Computed values

VClBr3 (space group Pmn21), at a pressure of 1 GPa
functional: rVV10
magnetization M: 0.20 μB per atom

ordered Mg0.5Zn0.5O (space group P4/mmm), +3% [110] uniaxial strain
functional: PBEsol
calculated direct band gap: 2.655 eV
observed: Mg0.5Zn0.5O (alloy, P63mc): band gap = 4.5 eV (film)

Fr2SnCl4 (space group I4/mmm)
functional: r2SCAN
ρ: 4.286 g/cm3
average distance from each atom to its closest neighbor: 3.004 Å
cell length a: 5.560 Å
lattice parameter c: 17.71 Å
⟨d_NN⟩ (Sn site, 6-fold coordination): 2.795 Å

AlCoMoNi (space group Pmmm)
functional: SevenNet-0 (machine-learned potential)
lowest optical-branch frequency at the BZ center (negative for an imaginary mode): 128.3 1/cm